First-principles data

DFT (r2SCAN) gives cubic RbMgCl3 a computed smallest direct gap of 5.569 eV.
DFT (r2SCAN) gives MgZn4S4Te (R3m) a hole mass (harmonic mean over directions) of 0.330 m_e.
PET-OMAD-S (machine-learned potential) predicts that GaB3Sb2As2 (Cm) has a volume of 18 Å³ per atom.
HSEsol predicts that Nb2Ag (P4/nmm) has a computed band gap of 0.0 eV.
r2SCAN+SOC predicts that HfNb3C2N2 (Pmmm) has a density of states within about 0.2 eV of the Fermi level of 0.379 states/eV per atom.
DFT (r2SCAN) gives IrPd5As (P4/mmm) a volume of 16 Å³ per atom.
hybrid DFT (HSE06) gives ordered Rb0.5K2.5P (P3m1) (-1.5% biaxial strain in the (0001) plane) a strain normal to the (0001) plane of 0.596 %.
SevenNet-0 (machine-learned potential) predicts that TaTi3C2N2 (P4/mmm) has a shear modulus (Hill average) of 138.6 GPa, a Young's modulus (Hill average) of 355.1 GPa, an elastic constant C11 of 549.0 GPa, an elastic constant C12 of 143.1 GPa, an elastic constant C13 of 134.1 GPa and an elastic constant C33 of 512.6 GPa.
optPBE-vdW gives Ru2Al3 (P-3m1) a formation energy of -0.5 eV per atom.
hybrid DFT (HSE06) gives RbK2TeH (P4/mmm) a computed band gap of 3.5 eV.
WC predicts that L12 ZrAl3 (Pm-3m) has a volume of 17 Å³ per atom. Experiment gives ZrAl3 (I4/mmm) a volume of 17.28 Å³/atom (diffraction).
hybrid DFT (HSE06) predicts that SrMgAg2Si2 (P-3m1) has a volume of 21 Å³ per atom.
rVV10 gives ScAlCl6 (C2) a shear modulus (Hill average) of 10.10 GPa, a Young's modulus (Hill average) of 25.97 GPa and a Poisson's ratio (Hill average) of 0.286.
PET-MAD-S 1.6 (machine-learned potential) gives MgPbSeS (P1) a bulk modulus of 31 GPa.
PBEsol+D3(BJ) predicts that Ga7P2As3Sb2 (R3m) (remark: doubtful: it includes the strain energy of another functional's geometry) has a formation energy of -0.2 eV per atom.
DFT (PBEsol) gives AgGeP (R3m) an elastic constant C13 of 28.03 GPa, an elastic constant C33 of 262.2 GPa, an elastic constant C44 of 7.70 GPa and a Poisson's ratio (Hill average) of 0.321.
DFT (r2SCAN) gives CaLaAg2 (Fm-3m) a volume of 26 Å³ per atom.
DFT (r2SCAN) gives In3GaAs3Sb (Pmm2) a formation energy of -0.3 eV per atom.
HISS predicts that Zr2GaO (Cm) has a computed band gap of 0.0 eV.
DFT (PBEsol) gives AuNbF6 (Fm-3m) (remark: without LO-TO splitting) a highest zone-center phonon of 659 cm⁻¹.
PET-OMat-S (machine-learned potential) predicts that Sr2ZnCd3Pb2Si2 (C2) has a volume of 26 Å³ per atom.
r2SCAN+D3(BJ) gives AsPO2F6 (P-1) a volume of 13 Å³ per atom.
DFT (PBEsol) predicts that LaCd2SnGe (I4mm) (on the lattice of LaAg2SnGe) has a density of states within about 0.2 eV of the Fermi level of 0.408 states/eV per atom, a Drude plasma energy (mean over directions) of 5.161 eV, a Drude plasma energy (in the basal plane) of 4.139 eV, a Drude plasma energy (along c) of 6.756 eV, a resistivity times mean free path, ρλ (mean over directions) of 14.32 10⁻¹⁶ Ω m² and a resistivity times mean free path, ρλ (in the basal plane) of 21.59 10⁻¹⁶ Ω m².
DFT (r2SCAN) predicts that Rb2KIrCl6 (I4/m) (remark: doubtful) has an electron effective mass of 1.04 electron masses.
PET-OMAD-S+D3(BJ) (machine-learned potential) gives Rb3K3Hg3TeSe2 (Imm2) a highest zone-centre vibration of the computed cell of 140.0 cm⁻¹ and an energy of mixing from RbKHgTe and RbKHgSe in the F-43m structure of -3.223 meV/atom.
DFT (PBEsol) predicts that BaRh2Cu (R-3m) has a bulk modulus of 83 GPa.
DFT (PBEsol) predicts that Ti4Pt4PbSi3 (I-42m) has a computed band gap of 0.9 eV.
PET-OMat-S (machine-learned potential) predicts that SrZrAu2 (P4/mmm) has a volume of 24 Å³ per atom.
hybrid DFT (HSE06) gives Cs2CuAuBr6 (I4/mmm) (on the lattice of Cs2CuAuI6) a mean distance to the nearest neighbour of 2.759 Å.
DFT (r2SCAN) predicts that ordered Ga0.2Al0.8N (R3m) (at 4 GPa) has a lattice constant a of 3.088 Å, a lattice constant c of 37.84 Å, a density of 3.947 g/cm³, a mean distance to the nearest neighbour of 1.882 Å, a shortest distance from Ga to its first shell of neighbours of 1.914 Å and a longest distance from Ga to its first shell of neighbours of 1.947 Å.
DFT (r2SCAN) predicts that InGaCdO4 (R3m) has a volume of 13 Å³ per atom.
DD-RSH-CAM gives RbNaMg2P2 (P4mm) a computed band gap of 2.2 eV.